Calculated properties

SnZnAg2S4 (space group I-42m, #121), biaxially strained by -1% in the (110) plane; vdW-DF3-opt1; volume: 22.3 Å^3/atom
W2InScN6 (space group Pm, #6); r2SCAN; volume: 14.1 Å^3/atom
In3AlAs2Bi2 (space group P3m1, #156); PET-OMat-S (machine-learned potential); volume: 33.0 Å^3/atom
CuIn7Au4 (space group P-43m, #215); PET-OMAD-S (machine-learned potential); volume: 22.3 Å^3/atom
Cr2MnMo3V6 (space group Cmmm, #65), -1.2% strain applied along the [010] axis; PBEsol; volume: 12.9 Å^3/atom
K2PbSnP2 (space group P3m1); r2SCAN; volume: 30.5 Å^3/atom
SnCd5S4Se2 (space group P-3m1, #164); PBEsol; volume: 21.1 Å^3/atom
AlGaNbTi (space group Pmmm, #47); PBEsol; volume: 15.7 Å^3/atom
Ti2Rh3Au (space group P2/m); PET-OMat-S (machine-learned potential); volume: 15.1 Å^3/atom
GaAl3N2P2 (space group Cmm2, #35); N12; volume: 14.4 Å^3/atom
IrFe5 (space group C2/m, #12); PBEsol; volume: 11.7 Å^3/atom
GePb9 (space group R3m, #160); HSE06; volume: 39.8 Å^3/atom
MoWCSi (space group Pmm2, #25); MS0; volume: 12.8 Å^3/atom
Sc2Zn2MgO6 (space group R3m, #160); PBEsol; volume: 12.1 Å^3/atom
Rh2TaB4 (space group Immm, #71); SevenNet-0 (machine-learned potential) (remark: doubtful: it relaxed to a cell whose proportions differ from the given one's by over 8%); volume: 9.8 Å^3/atom
HgSr2I4 (space group R-3m, #166); rVV10; volume: 44.7 Å^3/atom
Al4PAs3 (space group P3m1); PBEsol; volume: 22.2 Å^3/atom
TaVCSe2 (space group P3m1, #156); rev-vdW-DF2; volume: 16.1 Å^3/atom
ThNI (space group P4/nmm, #129); MACE-MPA-0+D3(BJ) (machine-learned potential); volume: 25.6 Å^3/atom
TeO3 (space group Pnna); SG4; volume: 13.2 Å^3/atom; vs experiment: TeO3 (R-3c): volume = 11.35 Å³/atom (diffraction)
HgSnS2 (space group R3m, #160); LDA; volume: 24.5 Å^3/atom
BSeF (space group P3m1, #156); r2SCAN+D3(BJ); volume: 15.7 Å^3/atom
Sc3SbSe2Te4 (space group R3m); HSE06+D3(BJ); volume: 26.9 Å^3/atom
LiSr2NS (space group P4/mmm); PBEsol; volume: 20.2 Å^3/atom
ordered Ga0.2In0.8N (space group I-4m2, #119); PBEsol; volume: 14.6 Å^3/atom
CdZn2BeS4 (space group P-42m, #111); PBEsol; volume: 19.1 Å^3/atom
CsRb2Ir3S6 (space group Cm), -1% biaxial strain in the (001) plane; MS-B86bl; volume: 21.7 Å^3/atom
Cu3Ga (space group Fm-3m); r2SCAN; volume: 12.2 Å^3/atom
ordered Ge0.1Sn0.9 (space group R3m, #160), biaxially strained by +3% in the (0001) plane; r2SCAN; volume: 35.6 Å^3/atom
ordered AuBr1.5Cl0.5 (space group Pm, #6); r2SCAN+D3(BJ); volume: 28.0 Å^3/atom
Ba3As2 (space group P-3m1, #164); PBEsol; volume: 36.5 Å^3/atom
Al5Ru3 (space group Amm2, #38); HSE06; volume: 14.1 Å^3/atom